Q: What does r²SCAN+D3(BJ) give for a neutral vacancy on the molybdenum sublattice in MoNbSe3Te (#156) (24-atom cell)?
A: The electronic DOS in a window of about ±0.4 eV centered on the Fermi energy is 0.761 states/eV per atom.

Q: What does GGA-PBEsol give for a (110) film of WSi2 (about 9 Å thick, with Mo for the outermost W)?
A: The average nearest-neighbor distance is 2.529 Å, the distance between the outermost atomic planes is 6.821 Å and the minimum distance d_min from a substitution site to any atom in the rest of the slab is 2.498 Å.

Q: What does GGA-PBE give for a neutral Cu-on-In antisite in Cu2InAlO4 (P-3m1) (32-atom cell)?
A: The mean outward displacement of first-shell atoms from the defect site is -0.070 Å and the maximum host-atom displacement is 0.071 Å.

Task: estimate the SCAN result for GeSi3Sn4 (#25).
Answer: formation energy per atom 0.2 eV atom⁻¹

Q: What does PW91 give for AuCoSi2 (#31)?
A: The electronic DOS in a window of about ±0.2 eV centered on the Fermi energy is 0.368 states/eV per atom.

Q: What does rev-vdW-DF2 give for a freestanding sheet of germanium carbide (#194) (4 layers)?
A: The ionization potential is 5.1 eV.

Q: What does GGA-PBE give for a (010)-oriented Al2InO6Sc surface (#14) (7.7 Å film)?
A: The surface energy σ is 1.0 J/m2.

Task: estimate the MACE-MPA-0 (machine-learned potential) result for BiLaO6Ti2 (#25).
Answer: max. Γ phonon freq. (computed cell) 684.6 1/cm

Q: What does GGA-PBE give for In2PN (P-4m2)?
A: The Debye temperature from elastic constants is 309.5 K.

Q: What does BLYP give for LaTe2 (Pma2)?
A: The computed Eg is 0.0 eV.

Q: What does PBE+D3(BJ) give for a (11-20)-oriented copper indium oxide surface (#156) (5.2 Å film)?
A: The EA is 4.6 eV.

Q: What does HSE06@PBE give for AlGaSb2 (#160)?
A: The computed Eg is 0.9 eV.

Q: What does HSE06@PBE give for a sheet of AgNO2 (Imm2) (1 layer)?
A: The EA is 4.7 eV.

Task: estimate the LDA result for the (11-20) surface of Ti2Pt2GeSi (R3m) (6.2 Å film) (remark: doubtful: it includes the strain energy of another functional's geometry).
Answer: surface energy σ 2.5 J/m2

Q: What does Stillinger-Weber (force field) give for Hg3STe2 (#156)?
A: The V/N is 31 Å³ per atom.

When bulk MgTe (F-43m) is measured, the band gap is 3.5 eV (quoted in the Experimental column of Table 1).
Q: What does GGA-PBE give for a (110)-oriented zincblende magnesium telluride surface (6.9 Å film)?
A: The computed minimum direct energy gap is 2.377 eV.

Q: What does GGA-PBEsol give for a (11-20)-oriented hexagonal lanthanum oxide surface (#164) (3.9 Å film)?
A: The average nearest-neighbor distance is 2.232 Å, the distance between the top and bottom atomic planes of the slab is 1.990 Å and the shortest interatomic distance is 2.211 Å.

Task: estimate the GGA-PBE result for a neutral Nb vacancy in Ta3NbN4 (Cmm2) (32-atom cell).
Answer: mean outward displacement of first-shell atoms from the defect site 0.094 Å and maximum host-atom displacement 0.138 Å

Q: What does MS2 give for Cs4I3Br (Im-3m)?
A: The enthalpy of mixing ΔH_mix from the Pm-3m end members CsBr and CsI is 11.41 meV atom⁻¹.

Measurements on the (110) surface of InP (F-43m) find a surface energy of 0.86 J/m² ((110) face, fracture surface energy).
Task: estimate the r²SCAN result for a (110)-oriented indium phosphide surface (12.5 Å film) (remark: doubtful: it includes the strain energy of another functional's geometry).
Answer: surface energy σ 0.7 J/m2

Q: What does PET-OMat-S (machine-learned potential) give for a (010)-oriented CoNiSi2 surface (#26) (5.8 Å film)?
A: The surface energy σ is 2.9 J/m2.

Q: What does PET-OMat-S (machine-learned potential) give for Ag2BrCl4Cu3 (#160)?
A: The min. optical phonon freq. at Γ (imag. as negative) is 18.02 1/cm.

Task: estimate the GGA-PBEsol result for a (001)-oriented Al4Ni3 surface (#12) (9.1 Å film).
Answer: electronic DOS in a window of about ±0.2 eV centered on the Fermi energy 0.535 states/eV per atom

Q: What does AM05 give for the (001) surface of FeGa3 (P42/mnm) (9.8 Å film) (remark: doubtful)?
A: The computed Eg is 0.0 eV.